According to PET-OMat-S (machine-learned potential), Ti2AuZn in I4/mmm has a bulk modulus of 111 GPa.
According to PET-OMAD-S (machine-learned potential), NaCl-type yttrium monoantimonide has a bulk modulus of 66 GPa. Measurements on it find a bulk modulus of 66 GPa (NaCl type).
According to rVV10, triclinic ordered Zn0.5Cd0.5AlI4 in P1 has a bulk modulus of 13 GPa.
At the rVV10 level, orthorhombic Cl4In3O4V in Fmm2 shows a bulk modulus of 39 GPa.
According to PET-MAD-S 1.6 (machine-learned potential), orthorhombic Be3HgS2Se2 in Fmm2 has a bulk modulus of 77 GPa.
At the PBEsol level, tetragonal NiRu2W in I4/mmm shows a bulk modulus of 311 GPa.
According to HSE06, monoclinic Si5Sn in C2/m has a bulk modulus of 85 GPa.
At the PBEsol level, orthorhombic Ga2N4SnZn in Pmm2 shows a bulk modulus of 162 GPa.
According to PBEsol, tetragonal cadmium(II) selenide (CdSe) in P42/mnm has a bulk modulus of 48 GPa. In the lab, CdSe (wurtzite, P63mc) shows a bulk modulus of 53 GPa.
According to PBEsol, tetragonal Cu2GaS4Sc in I-42m has a bulk modulus of 84 GPa.
At the PET-OMAD-S (machine-learned potential) level, chalcopyrite BeSiAs2 in I-42d shows a bulk modulus of 76 GPa.
At the WC level, rhombohedral AuHK2 in R-3m shows a bulk modulus of 14 GPa.
According to PET-OMAD-S (machine-learned potential), monoclinic AlAs3BIn in Cm has a bulk modulus of 75 GPa.
At the PET-OMat-S (machine-learned potential) level, tetragonal Ba2S2Se2Ti in I4/mmm shows a bulk modulus of 51 GPa.
At the PBEsol level, monoclinic AsMoSb in C2/m shows a bulk modulus of 120 GPa.
According to PBEsol, CdIn2GeSb4 in I-42m has a bulk modulus of 45 GPa.